TaMo2S6 in P3m1; r²SCAN (remark: the magnetic order is undecided); largest atomic moment: 0.25 μB; magnetisation: 0.04 T; size of the spin polarisation at Fermi level: 38 %; lead of parallel spins over the best other order: 0.0 meV per magnetic atom
B2O6SbTl in R-3, rhombohedral; GGA-PBEsol; formation energy: -1.9 eV/atom
langasite in P3, trigonal; r²SCAN; density: 5.73 g/cm³; energy above competing phases: 1 meV/atom; cohesive energy: 5.87 eV/atom; vs experiment: La3Ga5SiO14 (langasite, P321): density = 5724 kg/m³ (single crystal)
double perovskite Ba2CoO6W; r²SCAN+U; largest atomic moment: 2.65 μB; magnetisation: 0.00 T; lead of parallel spins over the best other order: -7 meV per magnetic atom; vs experiment: ordered moment = 2 μB (cubic double perovskite, rock-salt ordered, powder, for Co, 2 K, neutron diffraction), saturation moment per atom = 0.21 μB (in a saturating field, 1.6 K, pulsed-field magnetization)
Sn3I8Cl12 in C2; r²SCAN+rVV10 with independent particles and HSE06's gap, at 589 nm; birefringence at 589 nm, if that lies below the direct gap: 1.837; refractive index at 589 nm, if that lies below the direct gap: 2.96
brannerite-type magnesium metavanadate, temperature: 600; r²SCAN; lattice thermal conductivity in its best direction at 600 K by the Boltzmann equation in r2SCAN: 4.46 W/(m K); mean lattice thermal conductivity with one isotope of each element at 600 K by the Boltzmann equation in r2SCAN: 3.23 W/(m K); share of the heat-carrying phonons' scattering that is by four-phonon collisions at 600 K by the Boltzmann equation in r2SCAN: 16 %; free path beyond which half of the heat is carried at 600 K by the Boltzmann equation in r2SCAN: 2.2 nm
Cd2NbS2 in R3m, rhombohedral; r²SCAN+rVV10; density: 6.31 g/cm³; energy above competing phases: 49 meV/atom; cohesive energy: 3.91 eV/atom; states at Fermi level: 0.35 per eV per atom
tetragonal TlSe in I4/mcm; r²SCAN; formation energy: -0.4 eV/atom; vs experiment: formation enthalpy = -61.3 kJ/mol (298 K)
Ga3InO6 in R3, rhombohedral; a calculation of effective masses (r²SCAN on HSE06's structure, without spin-orbit coupling); mean hole mass: 2.42 mₑ; density-of-states mass of the electrons: 0.23 mₑ; electron mass in the lightest direction: 0.24 mₑ; electron mass in the heaviest direction: 0.24 mₑ; electrons' distance to the next band at their edge: 3.67 eV; density-of-states mass of the holes: 9.88 mₑ
Ni3MnO4 in Cmmm; a learned potential, quasi-harmonic to first order, on a structure that the potential relaxed and DFT didn't; thermal expansion along c at 300 K by a learned potential: 10.2 10⁻⁶/K
Ga2Rh3Sr in P6/mmm, hexagonal; isotropic Eliashberg theory in PBEsol; superconducting temperature by isotropic Eliashberg theory: 2.6 K
IrO3Tl in R-3, rhombohedral; r²SCAN, from the optical spectrum; plasma energy of the free electrons: 1.06 eV
Fe2OsSb3Ta3 in I-4m2, tetragonal, temperature: 300; r²SCAN; lattice thermal conductivity in its best direction at 300 K by the Boltzmann equation in r2SCAN: 18.90 W/(m K); lattice thermal conductivity in r2SCAN at 300 K in the worst direction: 11.17 W/(m K); ratio of the lattice thermal conductivity in r2SCAN at 300 K in the best direction to that in the worst: 1.7; mean lattice thermal conductivity with one isotope of each element at 300 K by the Boltzmann equation in r2SCAN: 16.43 W/(m K); mean width of the phonons, as a share of their frequency, at 300 K by the Boltzmann equation in r2SCAN: 0.4 %; share of the lattice thermal conductivity that is tunnelling between modes at 300 K by the Boltzmann equation in r2SCAN: 1 %
IMoSeTe3 in P-1, triclinic; rev-vdW-DF2; volume: 31 Å³/atom
CaH4O2Y2 in C2/m, monoclinic; r²SCAN; volume: 13 Å³/atom
NaCl-type scandium arsenide; r²SCAN; formation energy: -1.6 eV/atom; vs experiment: formation enthalpy = -268 kJ/mol (298 K, thermochemical tables)
LaBiGeO5 in Cc; HSE06 with spin-orbit coupling; linear coefficient of the valence edge's spin splitting in HSE06: 0.18 eV Å; overall share of the conduction edge's spins on one axis in HSE06: 63 %; excess of the least direct gap over the band gap with spin-orbit coupling in HSE06: 0.46 eV; overall share of the valence edge's spins on one axis in HSE06: 57 %; valley splitting of the valence edge in HSE06: 0.000 meV
B3Dy3Li2O10 in P1, triclinic; r²SCAN (remark: without LO-TO splitting); highest zone-center phonon frequency: 1421 cm-1
InRhRuTi in R-3m, rhombohedral; r²SCAN; density: 9.91 g/cm³; cohesive energy: 5.37 eV/atom; states at Fermi level: 0.125 per eV per atom
O3SnTi in P-31m, trigonal, start: r²SCAN; GW (G₀W₀@r²SCAN); theoretical band gap: 4.0 eV; vs experiment: O3SnTi (R-3): band gap = 1.82 eV (powder, diffuse reflectance)
ILuSe in Pmmn, orthorhombic; r²SCAN+D4; net magnetic moment: 0.0 μB/atom
BOsSr in P4/nmm, tetragonal; r²SCAN+rVV10; formation energy: -0.2 eV/atom
Th2NiAs2Po4 in Amm2; r²SCAN+rVV10; density: 9.91 g/cm³; cohesive energy: 4.52 eV/atom; states at Fermi level: 0.275 per eV per atom
C2UZr in R-3m, rhombohedral; r²SCAN; volume: 14 Å³/atom
Pt2Zn2SnSb in P-4m2; r²SCAN+rVV10; volume: 19 Å³/atom
CaLa5Sn2 in I4/mmm, tetragonal; r²SCAN; formation energy: -0.5 eV/atom
1T-TaSe2 in P-3m1; r²SCAN; formation energy: -0.9 eV/atom
Bi2SbSe3 in P-3m1; r²SCAN+rVV10; theoretical band gap: 0.0 eV
Cl5InSn2 in P21/c, monoclinic; HSE; theoretical least direct gap: 3.27 eV; theoretical band gap with spin-orbit coupling: 3.22 eV
niggliite (PtSn); GGA-PBEsol; phonon-limited resistivity at 300 K along the best direction: 6.24 μΩ cm; ratio of the highest to the lowest resistivity by direction: 2.29; resistivity at 300 K of a square wire 8 nm wide: 16.1 μΩ cm
C2PbSc6Tl in Fm-3m, cubic; r²SCAN; formation energy: -0.8 eV/atom
Sr2Mg11Cd6 in R-3m; r²SCAN, for the best-conducting or the mean polarisation; energy of the lowest plasmon for the best-conducting or the mean polarisation: 9.74 eV